Computed values

When unstrained SnSrO3 (orthorhombic, Pnma) is measured, the density is 6.56 g/cm³ (powder, X-ray density). DFT (r2SCAN) gives tetragonal SnSrO3 (I4/mcm, No. 140) (biaxially strained by +3% in the (100) plane) a c lattice constant of 8.488 Å, a volumetric mass density of 6.115 g cm⁻³, an average nearest-neighbour interatomic distance of 2.185 Å, a shortest center-to-vertex distance in the Sn coordination polyhedron of 2.053 Å, a first-shell Sn bond distance (max.) of 2.122 Å and an out-of-plane strain normal to (100) of -2.228 %.

rigid-ion Morse (force field) predicts that ordered Mg0.5Zn0.5SiO3 (R3, No. 146) (ε_[11-20] = -3.6%, uniaxial) has an atomic volume of 9.1 Å^3/atom.

TPSS predicts that Cu5Ni (C2/m, No. 12) (biaxially strained by -1% in the (001) plane) has an average DOS within approximately ±0.2 eV of the Fermi level of 0.406 states/eV per atom.

HSE06@PBE gives a two-dimensional structure of Tl2O (strained -1.5% along both in-plane axes) an electron affinity of 3.96 eV.

PW91 predicts that a two-dimensional structure of SnSSe (remark: doubtful) has an E_vac − E_VBM of 6.16 eV.

SevenNet-0 (machine-learned potential) gives HfAg4Se2S2 (P-421m, No. 113) an incompressibility of 38 GPa.

PBE+D3(BJ) predicts that Ga4TeSe3 (P2/m) (+4.5% biaxial strain in the (001) plane) has a ΔE vs. the undeformed cell of 28.47 meV per atom and an average of the two in-plane principal stresses (tension taken as positive) of 3.666 GPa.

hybrid DFT (HSE06) predicts that a two-dimensional structure of ordered Hg0.5Zn0.5I2 has an E_vac − E_VBM of 6.96 eV.

DFT (PBEsol) predicts that MoHfNa2O6 (R3, No. 146) has an atomic volume of 12.0 Å^3/atom.

DFT (PBE) predicts that Ga2InBP4 (P3m1, No. 156) (ordered P3m1 structure with 30% unlike-atom pairs) has a volumetric mass density of 4.077 g cm⁻³, an average nearest-neighbour interatomic distance of 2.264 Å, a unit-cell edge length a of 3.790 Å and a c lattice constant of 25.47 Å.

DFT-LDA predicts that ordered MgS0.5Se0.5 (P-4m2, No. 115) (biaxially strained by +1.2% in the (001) plane) has a calculated E_gap of 2.75 eV.

rSCAN predicts that Al2Ca (Fd-3m, No. 227) (lattice parameters set to CaIr2 values) has an average DOS within approximately ±0.2 eV of the Fermi level of 0.406 states/eV per atom.

DFT (PBEsol) gives BiLa2Sb3 (Aem2, No. 39) (biaxially strained by -2% in the (001) plane) an atomic volume of 29.1 Å^3/atom.

DFT (PBEsol) predicts that ordered Ta0.5Nb0.5ZrO4 (P-4m2, No. 115) (P = 2.5 GPa) has an atomic volume of 10.5 Å^3/atom.

DFT (r2SCAN) gives ZnHg2Te3 (C2, No. 5) (under biaxial strain of +2% in the (100) plane, other dimensions fixed) a ΔE vs. the undeformed cell of 3.307 meV per atom and an average of the two in-plane principal stresses (tension taken as positive) of 0.799 GPa.

EAM (force field) gives FeCo6Pt7 (P4/mmm) a Hill shear modulus of 65.14 GPa, a VRH Young's modulus of 178.7 GPa, an elastic stiffness constant C11 of 342.5 GPa, an elastic stiffness constant C12 of 162.9 GPa, an elastic stiffness constant C13 of 209.0 GPa and an elastic stiffness constant C33 of 253.8 GPa.

PBE+D2 gives V2CN (P4/mmm) an atomic volume of 8.8 Å^3/atom.

DFT (PBE) gives WVCN (R3m, No. 160) a product of resistivity and electron mean free path in the ab plane of 6.994 10⁻¹⁶ Ω m² and a c-axis resistivity–mean free path product of 28.45 10⁻¹⁶ Ω m².

DFT (PBEsol) predicts that ordered Zr0.25Ti0.75Si2 (C222, No. 21) has an average DOS within approximately ±0.4 eV of the Fermi level of 0.352 states/eV per atom.

WC gives PbSc2ZnO6 (P-6m2, No. 187) (remark: doubtful) an average DOS within approximately ±0.2 eV of the Fermi level of 0.118 states/eV per atom.

PET-OMat-S (machine-learned potential) predicts that Li2CdSn (Fm-3m) has a lowest optical phonon frequency at Γ (imaginary shown as negative) of 70.46 1/cm.

In experiments on In0.5Ga0.5P (alloy, F-43m), the band gap is 1.9 eV (295 K). GW (G0W0@PBE) predicts that CuAu-ordered In0.5Ga0.5P (P-4m2, No. 115) has a calculated E_gap of 1.43 eV.

PBE+U predicts that TaFeCa2O6 (P21/m, No. 11) has a magnetic moment of 0.00 μB per atom.

PBE+D3(BJ) gives Mo2S3Se (P3m1) a lowest optical phonon frequency at Γ (imaginary shown as negative) of 23.86 1/cm.